Computed values

[HSE06@PBE] Hg3AsSe4I (P6_3mc, hexagonal): theoretical smallest direct gap = 2.029 eV
[DFT (PBE)] Sn2GeSeTe2 (P3m1): theoretical smallest direct gap = 0.387 eV
[HSE06@PBE] SnGe2S3Se3 (P31m, trigonal), atomically thin sheet, thickness of 2 layers: theoretical smallest direct gap = 1.284 eV
[DFT (PBE)] MgAgAs-type LuNiSb: theoretical smallest direct gap = 1.238 eV
[DFT (PBEsol)] GaAlNAs (11-20) surface (P3m1, trigonal), film 3.6 angstroms in thickness: theoretical smallest direct gap = 2.245 eV
[DFT (PBE)] K2PdC2 (11-20) surface (P-3m1, trigonal), film 5.2 angstroms in thickness: theoretical smallest direct gap = 1.042 eV; vs measured: bulk K2PdC2 (P-3m1): smallest direct gap 2.55 eV (powder, diffuse reflectance)
[r2SCAN meta-GGA] fluorite cadmium fluoride (111) surface (Fm-3m, cubic), film 15.6 angstroms in thickness: theoretical smallest direct gap = 4.107 eV; vs measured: bulk CdF2 (Fm-3m): smallest direct gap 8.7 eV
[DFT (PBE)] Al3PAs2 (010) surface (Imm2, orthorhombic), film 18.0 angstroms in thickness: theoretical smallest direct gap = 1.515 eV
[HSEsol] BiSbSe3 (R3m, rhombohedral), atomically thin sheet, 1 ML: theoretical smallest direct gap = 1.452 eV
[PBE0@PBE] w-boron nitride (11-20) surface (P6_3mc, hexagonal), film 12.8 angstroms in thickness: theoretical smallest direct gap = 6.483 eV; vs measured: BN (hexagonal (h-BN), P63/mmc): smallest direct gap 6.4 eV (film, 300 K, photocurrent spectroscopy)
[DFT-LDA] Ga5P3As2 (R3m, rhombohedral): theoretical smallest direct gap = 0.866 eV; vs measured: GaP0.6As0.4 (alloy, F-43m): smallest direct gap 2.16 eV (polycrystal, 1e+17 carriers per cm³, 300 K, electroreflectance)
[HSE06@PBE] cubic SrF2 (Fm-3m), (110) surface, 10.2 Å film: theoretical smallest direct gap = 7.471 eV